HISS gives K5AgO2Se (space group P4/mmm) (-1% uniaxial strain along [001]) (remark: doubtful) a conduction-band effective mass of 1.12 mₑ.

r2SCAN+rVV10 gives YAgSTe (space group R-3m) (on the lattice of YAuSTe) a mean distance to the closest neighbouring atom of 2.674 Å and a mean bond length between the Ag site and its 4 nearest neighbours of 2.672 Å.

DFT (LDA) predicts that NiAgCu2 (space group #10) (remark: without LO-TO splitting) has an ω_max(Γ) of 294 1/cm.

Experimentally, unstrained MgTa2O6 (P42/mnm) has a band gap of 4.28 eV (absorption edge in optical transmission). vdW-DF3-opt1 predicts that MgTa2O6 (space group P42/mnm) (-1.5% uniaxial strain along [110]) has a calculated E_gap of 2.99 eV.

MS-PBEl predicts that ZrHg2Sb (space group #119) has an E_f of -0.25 eV/atom.

DFT-r2SCAN predicts that CuTa2O6 (space group #65) has an E_f of -2.53 eV/atom.

DFT (LDA) predicts that Fe2WCSn (space group #123) (at the lattice parameters of Fe2CrCSn) has a magnetic moment of 0.66 μB per atom.

r2SCAN+D3(BJ) gives InPTe (space group #12) an E_f of -0.11 eV/atom.